First-principles data

aragonite calcium carbonate was studied in PBEsol, where its crystal density equals 2.987 g cm⁻³, its ⟨d_NN⟩ equals 1.511 angstrom, its cell length a equals 5.658 angstrom, its unit-cell edge length b equals 4.953 angstrom, its length of lattice vector c equals 7.943 angstrom and its average of the 12 shortest interatomic distances from the Ca site equals 2.611 angstrom. Experimentally, it has a density of 2.94 g/cm³ (aragonite, specific gravity) and a = 4.96, b = 7.964, c = 5.742 Å (aragonite, single crystal, 300 K, Pmcn setting, single-crystal XRD, on the paper's own axes).
Within revPBE+D3(BJ), monoclinic Zn₂GeSiN₄ [Pc] is found to have an electron band mass of 0.27 m₀.
Within rev-vdW-DF2, Mo2SSe2Te [Pm] (-1% uniaxial strain along [010]) is found to have an atomic volume of 21.0 Å^3/atom.
tetragonal NaAgSe [P4/nmm] (under biaxial strain of +1.5% in the (001) plane) was studied in LDA, where its lowest optical phonon frequency at Γ (imaginary shown as negative) equals 59.57 cm-1.
Within r2SCAN, rhombohedral Ge₇C₅ [R3] is found to have an electron band mass of 0.33 m₀.
monoclinic ordered Cd₀.₅Zn₀.₅Se [Cm] was studied in PBEsol, where its average of the 4 shortest interatomic distances from the Zn site equals 2.479 angstrom.
cubic La₄Rh₆Ni₆Si [Im3̄m] was studied in PBE, where its magnetization M equals 0.14 μ_B/atom.
Within PBE, trigonal Ba₂SrZr₂SnO₉ [P3m1] (under biaxial strain of +1% in the (0001) plane) is found to have an electron band mass of 0.83 m₀.